Within DFT-PBEsol, SrZn2O3 (Immm) (-4.5% biaxial strain in the (001) plane, other dimensions held) is found to have a computed minimum direct band gap of 2.206 eV. Within DFT-HSE06, hcp Ag (P63/mmc) (+6.75% shear strain between [0001] and [11-20]) is found to have a DOS near E_F (about ±0.2 eV) of 0.252 states/eV per atom, a ⟨v_F⟩ of 14.63 10⁵ m/s, a strain energy E_s of 5.364 meV/atom and a shear stress τ of 1.662 GPa. As measured, CuO3Se (orthorhombic, Pbca) has a formation enthalpy of -431.5 kJ/mol (298 K). Within MACE-MPA-0 (machine-learned potential), monoclinic CuO₃Se (P2₁/m) is found to have an enthalpy of formation of -0.6 eV/atom. Within SevenNet-l3i5 (machine-learned potential), rhombohedral Hg₂MgO₅Zn₂ (R3m) is found to have a V/N of 15 Å³/atom. tetragonal Hf₃Rh₂Ta (P4/mmm) was studied in rev-vdW-DF2, where its enthalpy of formation equals -0.6 eV/atom. Within DFT-r2SCAN, rhombohedral Br₆GaNb (R3̄) is found to have a computed minimum direct band gap of 0.932 eV. Within DFT-r2SCAN, HfTaNbC3 (Imm2) (-1% uniaxial strain along [100]) is found to have a cell parameter a of 3.165 angstrom, a cell length b of 4.530 angstrom, a c of 9.621 angstrom, a calculated density of 11.76 g/cm^3, a mean nearest-neighbour (NN) spacing of 2.241 angstrom and a shortest center-to-vertex distance in the Ta coordination polyhedron of 2.226 angstrom. Within DFT-PBEsol, rhombohedral Ba₂Rh₂Zn (R3̄m) (remark: without LO-TO splitting) is found to have an ω_max(Γ) of 216 cm⁻¹. monoclinic CaIn₆MgSc₄ (C2/m) was studied in DFT-r2SCAN, where its V/N equals 23 Å³/atom. Zn2PbSiSbP3 (P1) was studied in PET-MAD-S 1.6 (machine-learned potential), where its enthalpy of formation equals -0.1 eV/atom. BaLa2SnO6 (R3) (+3% uniaxial strain along [0001]) was studied in DFT-PBEsol, where its strain energy E_s equals 3.081 meV/atom and its stress along the uniaxial loading direction (positive for tension) equals 2.014 GPa. When unstrained Bi2Se2Te (rhombohedral tetradymite-type, R-3m) is measured, the highest zone-centre phonon is 159 cm⁻¹ (300 K, polarised micro-Raman). Within PET-OMat-S+D3(BJ) (machine-learned potential), skippenite (Bi2Se2Te) (R-3m) (+0.75% biaxial strain in the (0001) plane) (remark: without LO-TO splitting) is found to have an ω_max(Γ) of 160 cm⁻¹. Within DFT-HSE06, Hf3TiRh2 (P4mm) is found to have a computed E_gap of 0.0 eV. tetragonal GeMgN₂ (I4̄2d) (at 9 gigapascals) was studied in PET-OMat-S (machine-learned potential), where its softest optical mode frequency at q = 0 (negative if unstable) equals 250.8 cm⁻¹, its average κ_L at 300 K equals 61.89 W/(m K), its 300 K lattice thermal conductivity (LTC) transverse to the c axis equals 60.75 W/(m K), its c-axis lattice thermal conductivity at 300 K equals 64.17 W/(m K) and its isotropic average of the lattice thermal conductivity tensor at 300 K in the absence of isotopic disorder equals 68.78 W/(m K). cubic Ba₃MgO (Pm3̄m) was studied in DFT-PBEsol (remark: without LO-TO splitting), where its ω_max(Γ) equals 138 cm⁻¹. Within DFT-PBEsol, Ga6N2P3As (P3m1) (+2% biaxial strain in the (0001) plane) is found to have a V/N of 18 Å³/atom.